First-principles data

Rhodium on the silver site (Rh_Ag) in alpha′-Ag3In (1 out of 24) was studied in r2SCAN, where its a equals 4.173 Å, its doped-site bond distance d_avg, averaged over the 12 nearest neighbours equals 2.915 Å and its relative change in volume per atom equals -0.826 %.

The (001) surface of CaPt4Ge2 (P42/mnm) (9.8 Å film) was studied in HSE06, where its computed bandgap equals 0.00 eV.

Ti2Ta2AlC3 (P3m1) was studied in PBEsol, where its electronic density of states near the Fermi level (within about 0.4 eV) equals 0.283 states/eV per atom.

Mg substituting for Mo in ZnMoO4 (P2/c) (1 in 4) was studied in r2SCAN+D3(BJ), where its energy of substitution equals 7.38 eV.

The (10-10) surface of Y3NiCu2Al3 (P-62m) (18.0 Å film) was studied in HSEsol (remark: doubtful: it includes the strain energy of another functional's geometry), where its surface energy equals 1.54 J m⁻².

The (110) surface of Ta6Ru5Rh (C2/m) (8.1 Å film) was studied in PBEsol, where its E_vac − EF equals 4.32 eV.

Within r2SCAN, Hf1 N8 Ti15 Zn8 (P3m1, No. 156) is found to have an electronic density of states near the Fermi level (within about 0.4 eV) of 0.483 states/eV per atom.

Cs1 I5 Rb4 (Immm, No. 71) was studied in PBEsol, where its Debye temperature (elastic) equals 105.8 K and its hole eff. mass (directional harmonic avg.) equals 1.076 m₀.

Within r2SCAN, the (010) facet of Al2 In1 Ir2 Ni1 Ti3 (Amm2, No. 38) (6.2 Å thick film) is found to have an E_vac − EF of 4.35 eV.

The (10-10) surface of Mg3N2 (P63/mmc) (12.0 Å film) was studied in r2SCAN, where its computed bandgap equals 0.64 eV. When bulk Mg3N2 (anti-bixbyite, Ia-3) is measured, the band gap is 2.8 eV.

Ba1 F6 V1 (R-3, No. 148) was studied in PBEsol (remark: doubtful: the cell is unstable against strain in DFT), where its C11 equals 70.28 GPa, its C12 equals 51.83 GPa, its C13 equals 28.28 GPa, its C33 equals 111.4 GPa and its C44 equals -2.86 GPa.

Within TM, indium on the titanium site (In_Ti) in Cu2 Rb2 S4 Ti1 (P4_2/mcm, No. 132) (1 out of 4) (remark: doubtful: the moment doesn't fit the electron count, so bands are partly filled on this k-mesh) is found to have a M_tot per cell of 0.576 μB and a largest local magnetic moment (spin contribution) of 0.065 μB.

The (11-20) facet of O3 Sn1 Sr1 (R-3c, No. 167) (11.5 Å thick film) was studied in PBEsol, where its ionization potential (IP) equals 6.21 eV. In experiments on O3 Sn1 Sr1 (Pnma), the ionisation energy is 8.024 eV (film, 11 nm, in situ UPS).

Within r2SCAN+SOC, germanium on the carbon site (Ge_C) (site 5 of 8) in C2 Si1 Ta1 (Cm, No. 8) (1 out of 24) (remark: doubtful: it includes the strain energy of another functional's geometry) is found to have an energy of substitution of 3.31 eV.

A neutral germanium vacancy (V_Ge) (site 1 of 7) in Ge7 Si2 Sn7 (P3m1, No. 156) (relative to the pure elements, supercell of 48 atoms) was studied in r2SCAN (remark: doubtful), where its defect formation enthalpy ΔHf equals 2.15 eV.

Silicon on the antimony site (Si_Sb) in As1 B4 P1 Sb2 (I-42m, No. 121) (1 out of 8) was studied in HSE06, where its computed width of the largest electronic gap close to EF equals 1.249 eV and its computed occupied-unoccupied gap equals 0.000 eV.